DFT results

In experiments on SiAs2 (Pa-3), the volume is 18.21 Å³/atom (diffraction). HSE06+D3 predicts that pyrite-type silicon diarsenide (space group Pa-3) has a cell volume per atom of 17 Å3/atom. Measurements on BaFe12O19 (P63/mmc) find a volume of 10.75 Å³/atom (diffraction). PBE+U gives BaFe12O19 (space group P63/mmc) a cell volume per atom of 11 Å3/atom. Experimentally, YbTe (Fm-3m) has a volume of 32.31 Å³/atom (diffraction). r²SCAN gives rock-salt ytterbium(II) telluride a cell volume per atom of 31 Å3/atom. Experimentally, CsPbCl3 (Pm-3m) has a volume of 35.22 Å³/atom (diffraction). HSE06+D3 predicts that cubic caesium lead chloride (space group Pm-3m) has a cell volume per atom of 36 Å3/atom. Experiment gives InBr3 (C2/m) a volume of 30.33 Å³/atom (diffraction). revPBE gives indium tribromide (space group C2/m) (remark: it relaxed far from the starting structure) a cell volume per atom of 47 Å3/atom. In experiments on SrH2 (Pnma), the volume is 14.93 Å³/atom (293 K, diffraction). r²SCAN predicts that orthorhombic strontium dihydride has a cell volume per atom of 15 Å3/atom. LDA gives Heusler AlHfNi2 (space group Fm-3m) a cell volume per atom of 13 Å3/atom. PBEsol, at 300 K with vibrations, on the crystal relaxed again in that gives tetraboron carbide (space group Cm) a cell volume per atom of 7 Å3/atom. Measurements on NaBr (Fm-3m) find a volume of 26.64 Å³/atom (diffraction). vdW-DF3-opt2 gives rock-salt sodium bromide (space group Fm-3m) a cell volume per atom of 26 Å3/atom. PBEsol gives chalcopyrite CdGeAs2 (space group I-42d) a cell volume per atom of 25 Å3/atom. In experiments on MnMoO4 (C2/m), the volume is 14.23 Å³/atom (diffraction). PBE gives wolframite-type MnMoO4 (space group P2/c) a cell volume per atom of 11 Å3/atom. In experiments on Ca3ZrSi2O9 (P21/c), the volume is 13.05 Å³/atom (diffraction). PBE+D3 predicts that Ca3ZrSi2O9 (space group P21/c) has a cell volume per atom of 13 Å3/atom. optB86b-vdW predicts that yttrium tritelluride (space group Cmcm) has a cell volume per atom of 30 Å3/atom. Experimentally, PdSe2 (Pbca) has a volume of 21.20 Å³/atom (diffraction). vdW-DF3-opt2 predicts that orthorhombic palladium diselenide has a cell volume per atom of 20 Å3/atom. In experiments on GeO2 (P3121), the volume is 13.54 Å³/atom (298 K, diffraction). PET-OMATPES (a learned potential that was trained on r2SCAN), at its own relaxed structure and not DFT's predicts that alpha-quartz germanium(IV) oxide (space group P3_121) has a cell volume per atom of 14 Å3/atom. Measurements on Rh3Sc (Pm-3m) find a volume of 14.81 Å³/atom (diffraction). B3LYP gives L12 Rh3Sc a cell volume per atom of 15 Å3/atom.